First-principles data

calomel (HgCl) by r²SCAN+rVV10 => maximum phonon frequency at Γ with the non-analytical term correction 275 cm⁻¹
fcc Ca (Fm-3m, cubic) by optB86b-vdW => cell volume per atom 40.6 Å3/atom; vs observed: volume = 43.93 Å³/atom (298 K, diffraction)
Na3As-type Na3Sb, at the r2SCAN+rVV10 geometry by r²SCAN0 => theoretical minimum vertical gap between the valence and conduction bands 1.92 eV; vs observed: band gap = 1.1 eV (hexagonal, n-type photocathode)
NaCl-type BaSe by r²SCAN0 => formation energy -2.52 eV atom⁻¹; vs observed: formation enthalpy = -89 kcal/mol (298.15 K)